DFT results

We ran optPBE-vdW on intermetallic La₃In₂Ga (P3̄m1) and found that its average DOS within approximately ±0.2 eV of the Fermi level is 0.620 states/eV per atom.
We ran DFT-r2SCAN on CdHe2HfF6 (Fm-3m) and found that its volume is 15.0 A^3/atom.
When MnAu5 (Cmmm) is calculated with MVS, the computed energy gap is 0.00 eV.
When Al5P2As3 (I-4m2) is calculated with DFT (LDA), the computed energy gap is 1.26 eV.
When intermetallic AlMo₄ (I4/m) is calculated with EAM (force field), the bulk modulus B is 180 GPa.
We ran r²SCAN+D3(BJ) on Heusler NbRu₂Al and found that its average DOS within approximately ±0.2 eV of the Fermi level is 0.049 states/eV per atom.
We ran PET-OMat-S (machine-learned potential) on Pb₃SnSe₃Te (R3m) ((0001) plane strained biaxially by -3%, remaining dimensions unchanged) and found that its lowest optical phonon frequency at Γ (imaginary shown as negative) is 39.72 cm-1.
In the lab, MgV2O4 (Fd-3m) shows an ordered moment of 0.47 μB (for V, the component along c, at a low temperature, by neutron diffraction, on a single crystal). When spinel MgV₂O₄ (uniaxial strain ε = -1.6% along [001]) is calculated with DFT-PBEsol (remark: not the ground state), the average DOS within approximately ±0.4 eV of the Fermi level is 0.641 states/eV per atom, the spin polarization ratio near the Fermi energy is 72.73 %, the maximum atom-resolved spin moment is 1.500 μB, the energy relative to the unstrained structure is 0.678 meV/atom and the uniaxial stress (+ tensile, − compressive) is -1.010 GPa.